Calculated properties

NbMoSi$_{4}$ [P4/mmm, tetragonal] was studied in r2SCAN+rVV10, where its width of the spectral range with hyperbolic behavior equals 0.00 eV, its CIELAB chroma C*$_{ab}$ equals 4, its L* equals 76, its color coordinate a* equals -4, its b* equals -2 and its minimum plasma energy over polarizations equals 2.33 eV.

Within HSE, Cs$_{2}$BeTiO$_{4}$ [F-43m, cubic] is found to have a calculated direct band gap of 6.31 eV.

Within r²SCAN, Mg$_{6}$PdAl$_{2}$ [P-62m, hexagonal] is found to have a magnetic moment per atom of 0.00 μB/atom.

Within r2SCAN, from the optical spectrum, KAu$_{2}$Sn$_{2}$ [P4/nmm, tetragonal] is found to have a plasma frequency ω$_{p}$ of the free electrons of 5.01 eV.

tetragonal scheelite bismuth vanadate (spin-restricted) was studied in r2SCAN+rVV10, where its ΔE$_{f}$ equals -2.17 eV/atom.

Within r²SCAN, Pb$_{2}$YTaO$_{6}$ [Fm-3m, cubic] is found to have an electron effective mass for density of states calculations of 0.65 m_e, a minimum directional electron effective mass of 0.31 m_e, a maximum directional electron effective mass of 0.31 m_e, a vertical energy gap from the conduction band edge to the next band up of 1.81 eV, a hole density-of-states effective mass of 8.92 m_e and a m$_{h}$* along the lightest direction of 1.90 m_e.

MoGeSi [I4mm, tetragonal] was studied in r²SCAN, where its ρ$_{ph}$(300 K) along the best-conducting direction (r2SCAN) equals 14.67 micro-ohm cm, its ratio of the largest to the smallest principal resistivity calculated with r2SCAN equals 1.45, its phonon-limited resistivity at 77 K from the Ziman formula (r2SCAN) equals 1.57 micro-ohm cm, its phonon-limited (1/ρ)(dρ/dT) at room temperature from r2SCAN equals 0.411 % per K, its Drude mean free time of electrons at room temperature from the r2SCAN functional equals 56.2 fs and its unscreened plasma frequency ω$_{p}$ from the r²SCAN functional equals 2.17 eV.

Within rev-vdW-DF2, distrontium cuprate [Immm, orthorhombic] is found to have a volume of 14.5 A^3/atom. In the lab, it shows a volume of 14.54 Å³/atom (diffraction).

BiGaO$_{3}$ [Pc, monoclinic] was studied in DD-r2SCANH with spin-orbit coupling, where its calculated electronic band gap equals 3.90 eV.

Within r2SCAN+rVV10 with independent particles and G0W0's gap, Li$_{3}$LaSb$_{2}$ [P-3m1, trigonal] is found to have an electronic contribution to the relative permittivity at the independent-particle level of 12.53, a variation of the optical absorption onset with polarisation of 0.02 eV, a photovoltaic efficiency limit for an absorber thickness of 500 nm of 4.6 % and an optical absorption coefficient α at 1064 nm of 0.00 per μm.

LiAlP$_{2}$S$_{6}$ [R3, rhombohedral] was studied in DFT-LDA, where its absorption length at 30.4 nm (TDDFT) equals 304.1 nm, its absorption length at 58.4 nm (TDDFT) equals 17.9 nm, its TD-DFT reflectivity R at λ = 30.4 nm equals 0.27 %, its TD-DFT reflectivity R at λ = 58.4 nm equals 11.8 % and its ratio of the absorption depth at 30.4 nm to that at 58.4 nm equals 17.0.

WRu$_{2}$B$_{5}$ [P-6m2, hexagonal] was studied in B3LYP, where its volume equals 9.6 A^3/atom.

AuBe [Pm-3m, cubic] was studied in r²SCAN, where its mass density equals 13.38 g cm⁻³, its E$_{coh}$ equals 3.71 eV/atom and its N(E$_{F}$) equals 0.225 per eV per atom.

ScCl2 [P-3m1] was studied in GGA-PBEsol, where its magnetic moment per atom equals 0.00 μB/atom.

Within the Bethe-Salpeter equation (on r2SCAN's bands, from G0W0's gap), lithium nitrate [R-3c, rhombohedral] (gap: G0W0) is found to have a calculated energy of the lowest optically active exciton (with E$_{g}$ from G0W0) of 5.36 eV.

HgHCO$_{2}$ [C2/m, monoclinic] was studied in HSE06+D3, where its volume equals 15.3 A^3/atom.